Calculated properties

r2SCAN+U predicts that Ba4FeNbO8 (P21/c) has a volume of 16.9 Å³ per atom.
r2SCAN+rVV10 gives Sb2SiTe5 (R-3m) a volume of 30.3 Å³ per atom.
DFT (r2SCAN) gives SmAgUO5 (P-1) a volume of 14.9 Å³ per atom.
HSE06+D3 predicts that CoMoF7 (P-1) has a volume of 13.5 Å³ per atom.
DFT (r2SCAN) predicts that SrZn2MoN4 (P6522) has a volume of 13.7 Å³ per atom.
As measured, NaSr3RuO6 (R-3c) has a volume of 13.94 Å³/atom (diffraction). DFT (r2SCAN) gives NaSr3RuO6 (R-3c) a volume of 14.0 Å³ per atom.
r2SCAN+rVV10 gives Pd5Te4 (P-3m1) a volume of 20.9 Å³ per atom.
In the lab, Tc2As3 (P-1) shows a volume of 16.36 Å³/atom (diffraction). hybrid DFT (HSE06) predicts that Tc2As3 (P-1) has a volume of 16.0 Å³ per atom.
DFT (r2SCAN) predicts that La3Ru7 (P321) has a volume of 20.2 Å³ per atom.
r2SCAN+U+rVV10 predicts that FeSbO3 (R3m) has a volume of 13.0 Å³ per atom.
As measured, AgInS2 (I-42d) has a volume of 24.16 Å³/atom (diffraction). r2SCANh gives chalcopyrite AgInS2 (I-42d) a volume of 24.6 Å³ per atom.
r2SCAN+rVV10 gives SrAg2F4 (P4/mmm) a volume of 14.4 Å³ per atom.
DFT (r2SCAN) predicts that Cd3Ti5N4 (P63/mmc) has a volume of 12.8 Å³ per atom.
r2SCAN+rVV10 predicts that Cu2RuS3 (C2/m) has a volume of 15.7 Å³ per atom.
DFT (r2SCAN) gives SrZnS2 (P21/c) a volume of 24.4 Å³ per atom.
r2SCAN+rVV10 gives NbRuS4 (C2/m) a volume of 19.1 Å³ per atom.
r2SCAN+rVV10 predicts that GeSiSe4 (I-4) has a volume of 26.3 Å³ per atom.
DFT (r2SCAN) predicts that Ba4CoS5 (P4/nmm) has a volume of 29.2 Å³ per atom.
r2SCAN+rVV10 gives AlSnN (R-3m) a volume of 17.6 Å³ per atom.
DFT (r2SCAN) predicts that FeCo4 (I4/m) has a volume of 11.1 Å³ per atom.
r2SCAN+rVV10 predicts that LaAu2Sb2 (P4/nmm) has a volume of 25.1 Å³ per atom.
r2SCAN+rVV10 gives Mn2InTiTe5 (P3) a volume of 30.9 Å³ per atom.
r2SCAN+rVV10 gives La2ZnNiS6 (P21/c) a volume of 20.3 Å³ per atom.
r2SCAN+U gives Zn2Co3O8 (P63mc) a volume of 9.8 Å³ per atom.
DFT (r2SCAN) predicts that CaBi (P63/mmc) has a volume of 34.3 Å³ per atom.
r2SCAN+rVV10 gives AlSnAsO4 (R3m) a volume of 16.5 Å³ per atom.
r2SCAN+rVV10 predicts that In23C40F37 (P1) has a volume of 14.5 Å³ per atom.
DFT (r2SCAN) gives Hf5GaAs3 (P63/mcm) a volume of 18.1 Å³ per atom.
DFT (r2SCAN) predicts that MnCo2Ru2B (P63/mmc) has a volume of 11.3 Å³ per atom.
DFT (r2SCAN) gives Zr3Nb4N8 (P2/m) a volume of 11.8 Å³ per atom.
r2SCAN+rVV10 predicts that V3Te2Se (C2/m) has a volume of 21.1 Å³ per atom.
r2SCAN+rVV10 gives AuSbO (P21/m) a volume of 18.9 Å³ per atom.